evGW@r2SCAN gives Ga3AlNAs3 [Pmm2] a theoretical electronic band gap of 0.92 eV.

HSE06+D3 gives BTe [P-3m1] a theoretical electronic band gap of 2.38 eV.

HSE06 hybrid DFT gives La2MgZnN [P4/mmm] a theoretical electronic band gap of 0.00 eV.

DFT (PBEsol) gives In2GaAs2Sb [P3m1] ([0001] axis strained uniaxially by -0.8%) a theoretical electronic band gap of 0.00 eV.

Hartree-Fock predicts that SrZnSi2N4 [I-4] (lattice fixed to that of CaZnSi2N4) has a theoretical electronic band gap of 11.37 eV.

HISS gives perovskite KZnF3 (at a pressure of 5 GPa) a theoretical electronic band gap of 7.61 eV.

HSE12 predicts that Cu3Ag [I4/mmm] has a theoretical electronic band gap of 0.00 eV.

GLLB-SC predicts that Al2BAs3 [P3m1] has a theoretical electronic band gap of 0.78 eV.

HSE06+D3(BJ) gives ZrTa3Si2Ge2Te4 [Fmm2] a theoretical electronic band gap of 0.00 eV.

DFT-LDA predicts that Be5Cu [F-43m] (lattice fixed to that of Be5Pd) has a theoretical electronic band gap of 0.00 eV.

HSE12s gives CaAlSb [I4/mmm] (lattice fixed to that of CaMgSb) a theoretical electronic band gap of 0.00 eV.

HISS gives Cu2CrS4 [I-42m] a theoretical electronic band gap of 1.47 eV.

r2SCAN+SOC gives BaCaAg2AsP [C2/m] a theoretical electronic band gap of 0.32 eV.

HSE06 hybrid DFT gives MgPtCu2 [P4/mmm] a theoretical electronic band gap of 0.00 eV.

HSE06 hybrid DFT predicts that Mg4ZnSe5 [R3m] ([1-100] axis strained uniaxially by +1.5%) has a theoretical electronic band gap of 2.91 eV.

vdW-DF3-opt2 predicts that SO3 [P2_1/c] ((001) plane strained biaxially by +2.25%) has a theoretical electronic band gap of 5.31 eV.

HSE06 hybrid DFT gives Al2PAs [P-4m2] (-3% biaxial strain in the (110) plane) a theoretical electronic band gap of 1.88 eV.

r2SCAN meta-GGA gives palmierite-type Ba3Nb2O8 [R-3m] a theoretical electronic band gap of 5.27 eV.

HSE06 hybrid DFT predicts that ZnGa2S4 [C2/m] has a theoretical electronic band gap of 1.84 eV.

HSE06 hybrid DFT predicts that In4GaAs2Sb3 [R3m] has a theoretical electronic band gap of 0.00 eV.

HSE06 hybrid DFT gives RbK3Na2P2 [P3m1] (lattice fixed to that of RbK3Na2As2) a theoretical electronic band gap of 0.76 eV.

HSE06 hybrid DFT predicts that LiPN2 [I-42d] has a theoretical electronic band gap of 5.13 eV.

HSE06 hybrid DFT gives Ta2WIr [Fm-3m] a theoretical electronic band gap of 0.00 eV.

DFT (PBEsol) gives CaPd2Sn [R-3m] ([1-100] axis strained uniaxially by +3%) a theoretical electronic band gap of 0.00 eV.

HSE06 hybrid DFT gives Ru2GeAl [P4/mmm] (lattice fixed to that of Ru2GeSn) a theoretical electronic band gap of 0.00 eV.

DD-r2SCANH gives zinc-blende BeTe a theoretical electronic band gap of 3.01 eV. Measurements on it find a band gap of 2.8 eV.

optB86b-vdW gives CdZnSSe [Pmm2] a theoretical electronic band gap of 0.85 eV. In the lab, Cd0.5Zn0.5S0.5Se0.5 (wurtzite, P63mc) shows a band gap of 2.43 eV (film, 300 K, optical transmission).

r2SCAN meta-GGA predicts that Ba4SbI4Cl [Immm] has a theoretical electronic band gap of 1.52 eV.

DFT-LDA gives BaZnO2 [R-3m] (at 3 GPa) a theoretical electronic band gap of 2.36 eV.

mBEEF gives CoPt2Pd2 [I4mm] a theoretical electronic band gap of 0.00 eV.

HSE06 hybrid DFT gives ZrZnBi [I4/mmm] a theoretical electronic band gap of 0.00 eV.

HSE06 hybrid DFT predicts that V2Nb2CN3 [Pmm2] has a theoretical electronic band gap of 0.00 eV.